Ca4 O13 Sb6 (#38) by a calculation of effective masses (r2SCAN on HSE06's structure, without spin-orbit coupling) -> density-of-states mass of the electrons 1.76 mₑ, density-of-states mass of the holes 3.19 mₑ, mean hole mass 1.85 mₑ, electrons' least distance to the next band, among the states near their edge 0.61 eV, electron mass in the lightest direction 0.25 mₑ, electron mass in the heaviest direction 29.31 mₑ
Cd3 I4 Te1 (#119) by HSE06 with spin-orbit coupling -> excess of the least direct gap over the band gap by HSE06 with spin-orbit coupling 0.00 eV, narrowing of HSE06's band gap by spin-orbit coupling 0.31 eV
Ni2 Ta1 Te3 (#11) by r2SCAN+rVV10 -> volume 22.8 Å³ per atom
C21 Sc17 Ta4 Ti4 (#2) by DFT (r2SCAN) -> volume 13.3 Å³ per atom
B1 Na1 O4 Si1 (#9) by DFT (r2SCAN) -> volume 10.4 Å³ per atom [expt.: B1 Na1 O4 Si1 (P63): volume = 10.25 Å³/atom (diffraction)]
H2SiCO (#62) by r2SCAN+rVV10 -> shear modulus 27 GPa, Young's modulus 61 GPa
In2HfBr6 (Fm-3m) by DFT (r2SCAN) -> volume 32.6 Å³ per atom
Al2 Cu1 Li1 S4 (#82) by DFT (r2SCAN) -> energy of formation -1.22 eV per atom